Computed values

PBEsol gives In2Al3As3P2 in Imm2 (at 8 GPa) a V/N of 21.7 Å3/atom.

GFN1-xTB (tight binding) predicts that V3C2N in Immm (remark: without LO-TO splitting) has a highest Γ-point phonon frequency of 512 1/cm.

PBEsol gives TiRh2Al3 in P4/mmm a calculated energy band gap of 0.00 eV.

LDA gives Mg4Al in Immm a mean density of states in a window of roughly ±0.2 eV centred on EF of 0.393 states/eV per atom.

optB88-vdW predicts that In2PBi in I-42d has a calculated energy band gap of 0.00 eV.

PBEsol gives NbCoSi in F-43m (+3% uniaxial strain along [111]) a lowest optical phonon frequency at Γ (imaginary shown as negative) of 273.1 1/cm.

Experiment gives GaP (F-43m) a Poisson's ratio of 0.31 (single crystal), a Knoop hardness of 9 GPa, a longitudinal speed of sound of 6.32 km/s (298 K), a transverse speed of sound of 3.75 km/s and a Debye temperature of 446 K (sphalerite). r²SCAN predicts that zinc-blende GaP in F-43m has a Hill-averaged Poisson ratio of 0.230, a Vickers hardness (empirical model) of 8.797 GPa, a polycrystalline longitudinal elastic wave velocity vl of 6.340 km s⁻¹, a transverse sound velocity vt of the polycrystalline aggregate of 3.753 km s⁻¹ and a θD from elastic constants of 454.4 K.

PBEsol predicts that In3Al2P3As2 in R3m has a lowest optical phonon frequency at Γ (imaginary shown as negative) of 36.72 1/cm.

r²SCAN gives ZrVSi in P4/nmm (on the lattice of NbVSi) a ρλ product along [001] of 22.54 10⁻¹⁶ Ω m².

OFR2 gives BaLuCu2Ge2 in P-3m1 a mean density of states in a window of roughly ±0.2 eV centred on EF of 0.421 states/eV per atom.

rVV10 predicts that PbP in P-3m1 has a mean Fermi velocity ⟨vF⟩ of 6.818 10⁵ m/s.

PBEsol predicts that CsRbLi2Zn2O4 in C222 (+2% uniaxial strain along [001]) has a V/N of 14.5 Å3/atom.

r²SCAN predicts that Sr2RhAg in P4/mmm has a ρλ product along [001] of 29.93 10⁻¹⁶ Ω m².

PBEsol predicts that K2SnBr4 in C2/m has an average electron effective mass of 0.59 m0.

OFR2 gives Cu2SiSe3 in Cc an E_form of -0.30 eV atom⁻¹.

r²SCAN gives SrCa2NSb in P4/mmm a V/N of 24.5 Å3/atom.

AM05 predicts that InAl3P2As2 in R3m (at 6 GPa) has a V/N of 21.4 Å3/atom.

r²SCAN predicts that CsRbCaBr4 in I4mm has an average electron effective mass of 0.39 m0.

BEEF-vdW gives YAuSTe in R-3m a calculated energy band gap of 1.10 eV.

r2SCAN0 predicts that CaPdTe in F-43m has a calculated smallest valence-to-conduction band gap at the same k-point of 1.743 eV.

HSEsol gives HfPt3S8 in P-3m1 (on the lattice of TiPt3S8) a calculated smallest valence-to-conduction band gap at the same k-point of 1.709 eV.

mBJ gives KInO2 in P-3m1 an average electron effective mass of 0.44 m0.

PBEsol gives VAu in P4/nmm (at 8 GPa) a total magnetic moment per atom of 0.17 Bohr magnetons per atom.

When unstrained ScSe (Fm-3m) is measured, the volume is 20.09 Å³/atom (diffraction). HSE06 predicts that rock-salt ScSe (-0.75% biaxial strain in the (110) plane) has a V/N of 19.9 Å3/atom.